cubic Ba₂MgSeO₆ (#225), (110) slab, 8.4 Å film / hybrid DFT (HSE06) / calculated energy band gap 2.71 eV
orthorhombic CrCoNiPt (#47) / HISS (remark: doubtful) / arithmetic mean of the Voigt and Reuss shear moduli 49.57 GPa / Hill Young's modulus EH 132.5 GPa / isotropic Poisson ratio (VRH) 0.337 / polycrystalline longitudinal sound velocity 4.334 km s⁻¹ / speed of sound (shear waves, polycrystal) 2.149 km s⁻¹ / Debye temperature from elastic wave velocities 297.2 K
stannite Cu₂CdSiTe₄, vanadium incorporated on the cadmium sublattice, 1 in 4 / hybrid DFT (HSE06) (remark: doubtful: the run may have ended in a false, metastable or unconverged electronic or spin state) / calculated largest energy gap near the Fermi level 0.457 eV / calculated electronic gap between occupied and empty levels 0.000 eV
Sc₂ZrZn, (110) thin film, about 9 Å thick (on the ordered crystal's own axes), with Y for the outermost Sc / DFT (r2SCAN) / work function φ 3.44 eV
manganese aluminum, (100) thin film, about 8 Å thick (on the ordered crystal's own axes), with Ga for the outermost Al / optB86b-vdW+SOC / net spin moment 1.23 μB per atom
orthorhombic HfTiV₂O₈ (#65) / hybrid DFT (HSE06) (remark: doubtful) / calculated energy band gap 2.01 eV
hexagonal Mg₂Ni₃In₃ (#193), Si_{In} defect, 1 in 12 / mBEEF (remark: doubtful: it includes the strain energy of another functional's geometry) / substitution energy -0.19 eV
trigonal diniobium carbide (#164), (101̄0) slab, 10.8 Å film / DFT (LDA) / work function φ 3.55 eV
cubic Cr₂₃C₆ (#225), Ge_{Cr} defect (12-fold site), 1 in 23 / DFT-PBEsol / D(E) averaged from about 0.4 eV below to about 0.4 eV above EF 0.810 states/eV per atom
orthorhombic YPt₂Ge (#62) / DFT-PBEsol / lowest zone-centre optic mode frequency (negative when imaginary) 51.03 1/cm
MnGaSn, (001) thin film, about 12 Å thick, with Ge for the outermost Sn / DFT (r2SCAN) / D(E) averaged from about 0.2 eV below to about 0.2 eV above EF 0.442 states/eV per atom / degree of spin polarisation around EF -0.58 % / maximum atom-resolved spin moment 3.307 Bohr magnetons
monoclinic La₄BBrCl₄ (#12) / hybrid DFT (HSE06) (remark: doubtful: it includes the strain energy of another functional's geometry) / formation enthalpy -1.83 eV per atom
TiV3C2P2 (P3m1), neutral P vacancy (next to 3 Ti and 3 V), 32-atom cell / PBEsol+DMFT / largest paramagnetic-state d-shell local moment at long times 0.137 Bohr magnetons / highest instantaneous on-site magnetic moment of the d electrons 1.794 Bohr magnetons
CaScZn4 (F-43m), Hg substituting for Zn, 1 in 16 / DFT (r2SCAN) / substitution energy 0.05 eV
orthorhombic Si₄C₃Ge (#31), (010) slab, 11.5 Å film / DFT (r2SCAN) / work function φ 4.55 eV
orthorhombic Ga₄NPAs₂ (#25), O_{N} defect, 1 in 4 / hybrid DFT (HSE06) / substitution energy -2.18 eV
monoclinic Zr₂PtGe (#11), (010) slab, 5.9 Å film / DFT-PBEsol / D(E) averaged from about 0.2 eV below to about 0.2 eV above EF 0.948 states/eV per atom
CaRuAsF (P4/nmm), (100) surface, 6.0 Å film / hybrid DFT (HSE06) (remark: doubtful: it includes the strain energy of another functional's geometry) / surface energy per unit area 1.31 J m-2
tetragonal SrFeRhAs₂ (#119) / DFT (r2SCAN) / cell length a 3.992 angstrom / length of lattice vector c 12.00 angstrom / density 6.878 g/cm³ / nearest-neighbor distance averaged over all atoms 2.560 angstrom / closest atom–atom distance 2.374 angstrom
orthorhombic ordered Cd₀.₂Zn₀.₈S (#44), (100) slab, 5.8 Å film / HSEsol / calculated energy band gap 3.26 eV [measured: Cd0.2Zn0.8S (alloy, F-43m): band gap 3.25 eV (film, 190 nm, optical absorption)]
orthorhombic Ba₄PdAg₃ (#25), Pt_{Pd} defect, 1 in 4 / DFT (r2SCAN) / D(E) averaged from about 0.4 eV below to about 0.4 eV above EF 0.669 states/eV per atom
monoclinic MgCd₃S₂Te₂ (#8) / DFT (r2SCAN) / cell length a 14.43 angstrom / lattice constant b 4.372 angstrom / length of lattice vector c 7.546 angstrom / density 4.839 g/cm³ / nearest-neighbor distance averaged over all atoms 2.590 angstrom / conventional unit cell angle β 101.0 °
tetragonal Hf₂ZrNi (#123), Y_{Hf} defect, 1 in 16 / HISS / D(E) averaged from about 0.4 eV below to about 0.4 eV above EF 0.779 states/eV per atom
monoclinic PtTa₂Te₅Se (#8) / optB88-vdW / D(E) averaged from about 0.4 eV below to about 0.4 eV above EF 0.236 states/eV per atom
trigonal Co₂AgAl (#156) / DFT (r2SCAN) / cell length a 2.711 angstrom / length of lattice vector c 8.434 angstrom / density 7.819 g/cm³ / nearest-neighbor distance averaged over all atoms 2.517 angstrom / closest atom–atom distance 2.416 angstrom
AgS2 (Pa-3), (001) surface, 12.2 Å film / DFT (LDA) (remark: doubtful: it includes the strain energy of another functional's geometry) / surface energy per unit area 0.44 J m-2
monoclinic TeAsI (#11), nanosheet, 1 layer / GW (G₀W₀@r²SCAN) / calculated direct band gap 2.114 eV
rhombohedral Sc₂Pd₃Sn₂ (#160), (112̄0) slab, 11.3 Å film / SOGGA (remark: doubtful: it includes the strain energy of another functional's geometry) / surface energy per unit area 1.41 J m-2
rhombohedral Ti₂Pt₃Zn₂ (#166), (0001) slab, 13.2 Å film / r²SCAN+SOC / work function φ 4.48 eV
orthorhombic LiLa₂O₃H (#71), (010) slab, 7.5 Å film / N12-SX / electron affinity χ 1.14 eV
hexagonal SrLa₂Cu₃Ag₃ (#189) / DFT (r2SCAN) / D(E) averaged from about 0.4 eV below to about 0.4 eV above EF 0.602 states/eV per atom / excess enthalpy over a mechanical mixture of P6/mmm SrLa₂Cu₆ and P6/mmm SrLa₂Ag₆ 20.88 meV atom⁻¹
orthorhombic Ta₅B₂Ge (#69), Nb_{Ta} defect (4-fold site), 1 in 20 / r²SCAN+SOC (remark: doubtful: it includes the strain energy of another functional's geometry) / substitution energy 0.00 eV